Q: What does r²SCAN give for Pt2Zn5Al (P4/mmm)?
A: The bulk modulus is 153 GPa.

Q: What does r²SCAN give for Ag4Ru4O13 (P2/c, No. 13) (remark: the magnetic order is undecided)?
A: The largest atomic moment is 1.19 μB, the magnetisation is 0.00 T, the size of the spin polarisation at Fermi level is 0.00 % and the lead of parallel spins over the best other order is -68 meV per magnetic atom.

Q: What does r²SCAN give for BaIrSn2Ge (I4mm, No. 107)?
A: The density is 8.53 g/cm³, the energy above competing phases is -5 meV/atom, the cohesive energy is 4.49 eV/atom and the states at Fermi level is 0.40 per eV per atom.

Q: What does G₀W₀@r2SCAN give for Sr4SiSe2 (I-42d, No. 122) (start: r²SCAN)?
A: The least direct gap by G0W0 from r2SCAN is 1.69 eV and the excess of the least direct gap over the band gap by G0W0 from r2SCAN is 0.00 eV.

Task: estimate the r²SCAN result for a (10-11) slab of Cu3Nb7O19 (P63/m, No. 176) (remark: may be polar).
Answer: surface energy 1.1 J/m2

Experimentally, LiCrO2 (R-3m) has a volume of 8.76 Å³/atom (diffraction).
Q: What does HSE06 give for layered LiCrO2 (R-3m)?
A: The volume is 9 Å³/atom.

Task: estimate the r²SCAN result for SrW4Re2N9 (Amm2).
Answer: shear modulus 97 GPa and Young's modulus 247 GPa

Task: estimate the r²SCAN result for a (0 1 0) slab of CaAcGe3 (Cmcm, No. 63).
Answer: work function 2.4 eV

Q: What does r²SCAN give for a (11-20) slab of Ti4Ru3 (R-3, No. 148)?
A: The surface energy is 2.5 J/m2.

Q: What does r²SCAN give for CsDyCdSe3 (Cmcm) (remark: 4f moments left out)?
A: The net magnetic moment is 0.0 μB/atom.

Task: estimate the r²SCAN result for LiHgZn3InS6 (P1).
Answer: density 4.58 g/cm³, energy above competing phases 16 meV/atom and cohesive energy 3.09 eV/atom

Task: estimate the r²SCAN result for a H interstitial defect in Li16Ca6Pd7 (Fm-3m, No. 225).
Answer: binding energy of one added H atom 0.55 eV, volume that one added H atom takes up -6.6 Å³ and change of the cell's net moment with one H atom added 0.00 μB